vdW-DF2 run on rhombohedral perovskite LAO, +3% shear strain between [0001] and [11-20] finished: theoretical minimum direct band gap = 3.837 eV; vs measured: unstrained LaAlO3 (R-3c): band gap 5.6 eV (single crystal, optical measurement)
HSE06 run on cadmium tin zinc oxide (CdSnZn2O4) [P2/m, No. 10] finished: theoretical minimum direct band gap = 1.852 eV
r²SCANh run on Pb5HgS3Te3 [P3m1, No. 156] finished: theoretical minimum direct band gap = 1.287 eV, median photon energy of the optical transitions = 2.891 eV
HSE06 run on C5FeS5 [C2/c, No. 15] finished: theoretical minimum direct band gap = 2.927 eV, harmonic mean of the directional hole effective masses = 2.032 m₀
LDA run on C8H6BrN3O2 [P-1, No. 2] finished: theoretical minimum direct band gap = 2.939 eV
DD-r²SCANH run on MgZn5S4Se2 [P3m1, No. 156] finished: theoretical minimum direct band gap = 3.171 eV
PBEsol0 run on NaBaAgHfS4 [P-42c, No. 112] finished: theoretical minimum direct band gap = 3.258 eV, median photon energy of the optical transitions = 7.454 eV
HSE06 run on rubidium potassium copper antimonide (Rb3KCu2Sb2) [Pm, No. 6], -3.6% uniaxial strain along [100] finished: theoretical minimum direct band gap = 1.766 eV
HSE06 run on PtSeBr [C2/m, No. 12] finished: theoretical minimum direct band gap = 2.110 eV
HSE06 run on Ca4SnGeSe6 [C2/m, No. 12] finished: theoretical minimum direct band gap = 1.900 eV, harmonic mean of the directional hole effective masses = 0.344 m₀
r2SCAN run on HgN2 [C2/m] finished: theoretical minimum direct band gap = 1.605 eV
evGW@r²SCAN run on gold(III) chloride (AuCl3) [P2_1/c, No. 14], -1% biaxial strain in the (001) plane finished: theoretical minimum direct band gap = 4.508 eV
r2SCAN run on gold rhodium oxide (AuRhO2) [P6_3/mmc, No. 194] finished: theoretical minimum direct band gap = 1.451 eV
HSE06 run on calcium hafnium nitride (CaHfN2) [I4_1/amd, No. 141], on the lattice of CaTiN2 finished: theoretical minimum direct band gap = 0.603 eV
DD-r²SCANH run on C6H12As2O8 [P-1, No. 2] finished: theoretical minimum direct band gap = 5.380 eV
GLLB-SC run on C12H14Cl4N4O2Pt [P-1, No. 2] finished: theoretical minimum direct band gap = 3.365 eV